{"formula": "Ru6GeSi", "sg": "P4/mmm", "xc": "RPBE", "magnetic moment [Bohr magnetons per atom]": 0.2}
{"formula": "CsRbMnO3", "sg": "Cmce", "xc": "r2SCAN", "magnetic moment [Bohr magnetons per atom]": 0.5}
{"formula": "CdMnTe2", "sg": "Cm", "case": "(001) biaxial strain, ε = -0.75%", "xc": "PBE", "magnetic moment [Bohr magnetons per atom]": 0.0}
{"formula": "V7PbO12", "sg": "C2/m", "xc": "PBE+U", "magnetic moment [Bohr magnetons per atom]": 0.1}
{"formula": "Ag2Co2AlGaO6", "sg": "Pmm2", "case": "(001) plane strained biaxially by +2.4%, remaining dimensions unchanged", "xc": "PBE", "remark": "not the ground state", "magnetic moment [Bohr magnetons per atom]": 0.5}
{"formula": "LaCuCoGe2", "sg": "I-4m2", "xc": "r2SCAN", "magnetic moment [Bohr magnetons per atom]": 0.3}
{"formula": "Pt2MgCoO4", "sg": "P2/m", "xc": "PBEsol", "magnetic moment [Bohr magnetons per atom]": 0.0}
{"formula": "NiFe", "sg": "P-6m2", "case": "-2.4% uniaxial strain along [1-100], other dimensions held", "experiment": "unstrained NiFe (alloy, Fm-3m): saturation moment per atom 1.64 μB (magnetic induction)", "xc": "PBE", "magnetic moment [Bohr magnetons per atom]": 1.6}
{"formula": "Ti2MnFe", "sg": "P4/mmm", "case": "(001) biaxial strain, ε = +1.5%", "xc": "LDA (VWN)", "magnetic moment [Bohr magnetons per atom]": 0.1}
{"formula": "CrCoBr4", "sg": "Cmmm", "xc": "r2SCAN", "magnetic moment [Bohr magnetons per atom]": 0.2}
{"formula": "Fe2CoPd", "sg": "R3m", "xc": "BLYP", "magnetic moment [Bohr magnetons per atom]": 1.9}
{"formula": "CoCrS2Br2", "case": "isolated sheet", "xc": "PBE", "magnetic moment [Bohr magnetons per atom]": 0.5}
{"formula": "FePd4", "sg": "R-3m", "case": "constrained to the FeCu4 lattice", "xc": "optB88-vdW", "magnetic moment [Bohr magnetons per atom]": 0.7}
{"formula": "Eu5Sn2As6", "sg": "Pbam", "xc": "PBE+U", "magnetic moment [Bohr magnetons per atom]": 2.7}
{"formula": "Li2Mn3GaO8", "sg": "R-3m", "xc": "PBEsol", "magnetic moment [Bohr magnetons per atom]": 0.6}
{"formula": "Co2SiGe", "sg": "P4/mmm", "case": "-2% uniaxial strain along [110]", "xc": "PBEsol", "magnetic moment [Bohr magnetons per atom]": 0.3}